monoclinic BaHfBi₂O₈ (C2/m) by DFT-HSE06 → theoretical E_g (direct) 2.179 eV
tetragonal BePbN₂ (I4̄2d), in the unit cell of BeGeN₂ by DFT (LDA) → theoretical band gap 0.57 eV
trigonal Si₂Se₃ (P3̄1m) by LAK (remark: doubtful: it includes the strain energy of another functional's geometry) → E_form -0.11 eV atom⁻¹
tetragonal V₅Se₄ (I4/m), (001) in-plane biaxial strain of +2.25% by DFT-r2SCAN → lattice parameter along the a axis 9.482 Å, unit cell dimension c 3.291 Å, density 6.404 g cm⁻³, average nearest-neighbour interatomic distance 2.522 Å, shortest V–neighbor distance in the first coordination shell 2.503 Å, d_max from V to its first coordination shell 2.692 Å
orthorhombic V₅B₆ (Cmmm), (001) in-plane biaxial strain of +2.4% by TM → DOS within ~0.4 eV of E_F 0.393 states/eV per atom
C2As2F12N2Te4 (P21/c), at 4 GPa by rVV10 → electron effective mass m* 0.89 m₀
tetragonal CuTa₂Sb₃ (P4̄m2) by DFT-PBEsol → bulk elastic modulus 141 GPa
orthorhombic Hf₄Fe₄Cu₂Rh₂AlIn₃ (Fmm2), (001) in-plane biaxial strain of -0.5% by DFT-HSE06 → theoretical band gap 0.00 eV
monoclinic Pd₈Sn₃ (C2/m), +4.5% uniaxial deformation along [100], cell otherwise fixed by PET-OMAD-S (machine-learned potential) → strain energy 18.88 meV per atom, uniaxial tensile stress (negative in compression) 7.832 GPa
Mo3Co4Sn2 (P-3m1) by PBEsol+DMFT → maximum dynamically screened moment of a d shell in the paramagnetic state 0.812 μB, maximum short-time (τ = 0) d-shell moment 1.813 μB, quasiparticle mass enhancement factor m*/m_b 1.950
monoclinic Co₂CuAl₄ (C2/m) by rev-vdW-DF2 → DOS within ~0.2 eV of E_F 0.708 states/eV per atom, spin polarization near E_F -37.29 %, largest atomic spin magnetic moment 0.599 μB
orthorhombic SnGePb₆ (Pmm2), pressure: 1 GPa by DFT (LDA) → DOS within ~0.2 eV of E_F 0.265 states/eV per atom
trigonal Al₂Bi₂Se₅ (P3̄m1) by DFT-HSE06 (remark: doubtful: it includes the strain energy of another functional's geometry) → E_form -0.48 eV atom⁻¹
tetragonal Au₂AgSn (P4/mmm) by DFT-HSE06 → lowest ω_opt(Γ) (< 0 if imaginary) 59.81 1/cm
orthorhombic RbAg₃I₆ (Cmmm) by DFT-PBEsol → volume per atom 35.9 A^3/atom
tetragonal Al₂GeS (I4̄2d) by DFT-HSE06 → theoretical band gap 1.79 eV
orthorhombic MnFe₃Pd₃Ni (Pmm2), (001) in-plane biaxial strain of +0.8% by DFT-r2SCAN (remark: doubtful: the average over energy may be far from the value at the Fermi level itself, and can even change the other way) → DOS within ~0.2 eV of E_F 0.601 states/eV per atom
Mg4LaIn3 (P4/mmm) by DFT-r2SCAN → single-crystal elastic constant C33 78.77 GPa, single-crystal elastic constant C44 30.34 GPa, Voigt-Reuss-Hill Poisson ratio ν_VRH 0.254, polycrystalline longitudinal sound velocity 4.273 km/s, shear sound speed (polycrystalline) 2.454 km/s, Debye temperature from elastic constants 272.8 K
hexagonal Ru₉Pt (P6̄m2) by DFT-PBEsol → lattice parameter along the a axis 2.697 Å, unit cell dimension c 21.40 Å, density 13.61 g cm⁻³, average nearest-neighbour interatomic distance 2.617 Å
rhombohedral Ag₂PbMo₂O₈ (R3̄m) by DFT-r2SCAN → E_form -1.61 eV atom⁻¹
alpha-B (R3̄m), +2.4% (112̄0) biaxial strain, out-of-plane dimension fixed by PBE0 → theoretical E_g (direct) 3.267 eV [measured: B (amorphous): smallest direct gap = 1.38 eV (film, from spectral dependence of imaginary permittivity, optical constants)]
trigonal Ca₃SeTe₂ (P3̄m1), in the unit cell of Ca₃STe₂ by rSCAN → theoretical band gap 1.78 eV
D03 Fe₃Ge, +2% (110) biaxial strain, out-of-plane dimension fixed by DFT-PBEsol (remark: doubtful) → strain energy 13.61 meV per atom
orthorhombic Pb₂ZnS₂Se (Cmc2₁), -1.5% (001) biaxial strain, out-of-plane dimension fixed by N12-SX → theoretical E_g (direct) 2.239 eV
PbHfS3 (R-3), +1.5% shear strain between [11-20] and [0001] by rMS-RPBEl → theoretical band gap 1.33 eV
monoclinic Ca₂Nb₂O₇ (P2₁) by DFT-r2SCAN → E_form -3.20 eV atom⁻¹ [measured: formation enthalpy = -3346 kJ/mol (298.15 K)]
trigonal NbSn₂S₂Se₄ (P3m1), (0001) in-plane biaxial strain of +2.4% by SCAN+rVV10 (remark: doubtful) → strain energy 10.52 meV per atom
trigonal Sc₂O₂Se (P3̄m1), in the unit cell of Tm₂O₂Se by HSEsol → theoretical band gap 1.78 eV
hexagonal TaPtSi (P6̄2m) by vdW-DF-cx → theoretical band gap 0.00 eV
CuZrF6 (P2/c) by TASK → largest atomic spin magnetic moment 0.829 μB
rhombohedral LaAlO₃ (R3̄c), [0001], [112̄0] shear strain component = +3% by DFT-r2SCAN → electron effective mass m* 0.61 m₀
orthorhombic K₂Cu₂STe (Amm2) by DFT (LDA) → E_form -0.62 eV atom⁻¹